How well do first-principles methods describe C2H6KO10P2V2 (P-1)?

Volume. Measurements give 11.66 Å³/atom (293 K, diffraction). Calculations give 11.2 Å³/atom with r²SCAN+U+rVV10.